DFT results

Crystal; Symmetry; System; experiment; Theory; Remark; Result
ordered Ge1.5Si1.5N4; Pm, #6; substitutional carbon impurity at the nitrogen site (CN) (site 7 of 8), substituted fraction x = 1/16; -; HSE06@PBE; -; "theoretical widest gap near the Fermi level 2.290 eV; theoretical gap between filled and empty levels 2.049 eV; net spin moment of the cell 1 μB; largest spin moment on one atom 0.228 μB"
W4S3O5; -; neutral O vacancy (site 4 of 4) in a sheet, 36-atom cell; -; PBEsol0; -; "theoretical widest gap near the Fermi level 2.158 eV; theoretical gap between filled and empty levels 2.158 eV"
KBBF (KBe2BO3F2); R32, #155; substitutional silicon impurity at the boron site (SiB), substituted fraction x = 1/4; undoped KBe2BO3F2 (R32): optical gap 8.43 eV (UV absorption edge); DFT-PBE; -; "theoretical widest gap near the Fermi level 2.450 eV; theoretical gap between filled and empty levels 1.755 eV"
Sc2GaN3; P-1, #2; substitutional titanium impurity at the scandium site (TiSc) (site 3 of 3), substituted fraction x = 1/8; -; SCAN; doubtful: the cell isn't fully relaxed; "theoretical widest gap near the Fermi level 1.018 eV; theoretical gap between filled and empty levels 0.000 eV"